HSE06+BSE gives Ca$_2$ZrMnO$_6$ (space group Fm$\bar{3}$m, cubic) (lattice fixed to that of Sr$_2$ZrMnO$_6$) a binding energy of the first direct exciton of 1.046 eV.
G0W0+BSE predicts that B3 beryllium sulfide has a binding energy of the first direct exciton of 0.388 eV, an E$_X$ (lowest bright state) of 6.895 eV and a refractive index n at 589 nm with electron-hole interaction of 2.417.
HSE06+BSE predicts that ordered Hf$_{0.75}$Ti$_{0.25}$O$_2$ (space group C2/m, monoclinic) has a binding energy of the first direct exciton of 0.661 eV and a refractive index n at 589 nm with electron-hole interaction of 2.223.
HSE06+BSE predicts that 3R-silver aluminate (-0.8% (0001) biaxial strain) has a binding energy of the first direct exciton of 0.396 eV, an E$_X$ (lowest bright state) of 3.921 eV and a refractive index n at 589 nm with electron-hole interaction of 2.479.
HSE06+BSE predicts that rhombohedral RbK₂LaBr₆ (rubidium potassium lanthanum bromide) (space group R3) (remark: doubtful) has a binding energy of the first direct exciton of 2.024 eV, an E$_X$ (lowest bright state) of 3.902 eV and a refractive index n at 589 nm with electron-hole interaction of 1.789.
HSE06+BSE predicts that MgCuZn$_2$O$_4$ (space group Pmm2, orthorhombic) has a binding energy of the first direct exciton of 2.308 eV and an E$_X$ (lowest bright state) of 2.339 eV.
HSE06+BSE predicts that LiNb$_3$O$_8$ (lithium triniobate) (space group Cm, monoclinic) (at a pressure of 8 GPa) has a binding energy of the first direct exciton of 0.834 eV and a refractive index n at 589 nm with electron-hole interaction of 2.249.
HSE06+BSE predicts that CsTlHfF6 (space group P312) has a binding energy of the first direct exciton of 1.798 eV, an E$_X$ (lowest bright state) of 4.629 eV and a refractive index n at 589 nm with electron-hole interaction of 1.649.
HSE06+BSE predicts that RbMgTlF$_4$ (space group I4mm, tetragonal) (+1.2% (001) biaxial strain) has a binding energy of the first direct exciton of 1.010 eV, an E$_X$ (lowest bright state) of 4.428 eV and a refractive index n at 589 nm with electron-hole interaction of 1.800.
HSE06+BSE gives wolframite-type MgWO4 (space group P2/c) (+2% biaxial strain in the (001) plane) a binding energy of the first direct exciton of 1.039 eV, an E$_X$ (lowest bright state) of 4.075 eV and a refractive index n at 589 nm with electron-hole interaction of 2.174. In experiments on unstrained MgWO4 (P2/c), the refractive index is 2.167 (at 1064 nm, greatest principal value, prisms).
HSE06+BSE gives MgSnP$_2$O$_8$ (space group C2/m, monoclinic) (under biaxial strain of -1.5% in the (100) plane, other dimensions fixed) a binding energy of the first direct exciton of 0.672 eV and a refractive index n at 589 nm with electron-hole interaction of 1.769.
HSE06+BSE predicts that Rb2TeO2F4 (space group I4/m) (-2.4% uniaxial strain along [001], other dimensions held) has a binding energy of the first direct exciton of 3.131 eV and an E$_X$ (lowest bright state) of 2.796 eV.